First-principles data

| Formula | Symmetry | Case | Theory | Remark | Result | experiment |
|---|---|---|---|---|---|---|
| ZnCoHfSc(110) surface | P4mm | slab thickness = 9.0 Å | GGA-PBEsol | - | total magnetic moment per atom 0.00 μB/atom | - |
| Mn3Fe8Si5 | Pm-3m | - | vdW-DF-C09 | - | near-Fermi-level density of states (DOS, window half-width ≈ 0.4 eV) 0.679 states/eV per atom; degree of spin polarisation around E$_{F}$ 79.78 %; max. atomic spin moment m$_{s}$ 2.348 Bohr magnetons | - |
| GaBSi$_{4}$P$_{2}$ | I-4 | - | PET-OMat-S+D3(BJ) (machine-learned potential) | - | VRH shear modulus G 64.97 GPa; E$_{VRH}$ 160.0 GPa; largest normal-mode wavenumber at the simulation cell's Brillouin-zone center 688.1 cm-1; mixing enthalpy with respect to I-42d BSi$_{2}$P and I-42d GaSi$_{2}$P 58.30 meV atom⁻¹; ν (Hill average) 0.231; calculated Vickers hardness (empirical relation) 9.810 GPa | - |
| Cu$_{3}$MnSr$_{2}$As$_{4}$ | P-4m2 | - | r²SCAN | not the ground state | near-Fermi-level density of states (DOS, window half-width ≈ 0.4 eV) 0.199 states/eV per atom; degree of spin polarisation around E$_{F}$ 15.26 %; max. atomic spin moment m$_{s}$ 4.251 Bohr magnetons | - |
| Ge$_{4}$C | C2/m | - | BEEF-vdW | - | near-Fermi-level density of states (DOS, window half-width ≈ 0.2 eV) 0.065 states/eV per atom | - |
| MoHf$_{3}$C$_{2}$Si$_{2}$ | P3m1 | - | HSE06 | - | near-Fermi-level density of states (DOS, window half-width ≈ 0.4 eV) 0.243 states/eV per atom | - |
| BiCaBaBr | R-3m | neutral antisite Br on the Bi sublattice, supercell size: 32 atoms, reference: pure elements | GGA-PBEsol | - | energy of formation 0.40 eV | - |
| GaPd$_{2}$La(10-10) surface | P6$_{3}$/mmc | slab thickness = 11.4 Å | GGA-PBEsol | - | work function φ 3.44 eV | - |
| UK$_{2}$O$_{4}$ | Cmmm | substitutional Nb on the U site, 25% Nb-doped | r²SCAN | - | cell spin magnetic moment 1 Bohr magnetons; max. atomic spin moment m$_{s}$ 0.215 Bohr magnetons | - |
| In$_{4}$CdP$_{4}$Se(11-20) surface | R3m | slab thickness = 4.2 Å | GGA-PBEsol | - | specific surface energy 0.50 J m-2 | - |
| Cr$_{3}$MoV$_{4}$ | Pmmm | - | vdW-DF2 | - | near-Fermi-level density of states (DOS, window half-width ≈ 0.4 eV) 0.978 states/eV per atom | - |
| MgNaCsO$_{2}$(110) surface | C2/c | slab thickness = 10.0 Å | HSE06 | - | specific surface energy 0.37 J m-2 | - |
| Mg6CrMnO8 | P4/mmm | neutral O vacancy (next to 4 Mg and 2 Mn), 32-atom cell | GGA-PBEsol | - | near-Fermi-level density of states (DOS, window half-width ≈ 0.4 eV) 0.164 states/eV per atom; degree of spin polarisation around E$_{F}$ -28.99 %; cell spin magnetic moment 16.14 Bohr magnetons; max. atomic spin moment m$_{s}$ 3.832 Bohr magnetons | - |
| ZrCaO$_{3}$ | R3c | - | rigid-ion Morse (force field) | - | B$_{0}$ 184 GPa | ZrCaO3 (Pnma): bulk modulus 154 GPa (high-pressure diffraction) |
| Sn$_{3}$AuNa$_{2}$ | P6$_{3}$/mmc | substitutional W on the Na site (6-fold site), 1-in-8 replacement | r²SCAN | doubtful: the moment doesn't fit the electron count, so bands are partly filled on this k-mesh | cell spin magnetic moment 2.852 Bohr magnetons; max. atomic spin moment m$_{s}$ 1.968 Bohr magnetons | - |
| Pt$_{5}$Co$_{3}$Fe$_{2}$ | P4/mmm | - | HSE06 | - | near-Fermi-level density of states (DOS, window half-width ≈ 0.4 eV) 0.389 states/eV per atom; degree of spin polarisation around E$_{F}$ -44.74 %; max. atomic spin moment m$_{s}$ 3.543 Bohr magnetons | - |
| YZnPS | R-3m | - | r2SCAN+D3(BJ)-ATM | - | volume 21.8 Å³ per atom | - |
| AlInSe$_{2}$(010) surface | P-1 | slab thickness = 20.2 Å | TM | - | electron affinity 4.12 eV | - |
| MgBaS$_{2}$(100) surface | Pnma | slab thickness = 14.3 Å | GGA-PBEsol | - | calculated bandgap energy 1.00 eV | - |
| Co$_{3}$CsO$_{6}$(100) surface | C2/m | slab thickness = 9.4 Å | r2SCAN+rVV10 | - | ionization energy 5.49 eV | - |
| Zr2CrZn | P4/mmm | - | r2SCAN+SOC | - | near-Fermi-level density of states (DOS, window half-width ≈ 0.2 eV) 1.065 states/eV per atom | - |
| AcFBrI | R3m | isolated sheet, 2 layers thick | r2SCAN+D3(BJ) | doubtful | electron affinity 2.84 eV | - |
| OsCoSr$_{2}$O$_{6}$ | I4/m | neutral Co monovacancy, supercell size: 40 atoms, reference: pure elements | r²SCAN | doubtful | energy of formation 2.17 eV | - |
| Ti$_{2}$Ge(001) surface | I4/mmm | slab thickness = 14.3 Å | TM | - | near-Fermi-level density of states (DOS, window half-width ≈ 0.2 eV) 1.136 states/eV per atom | - |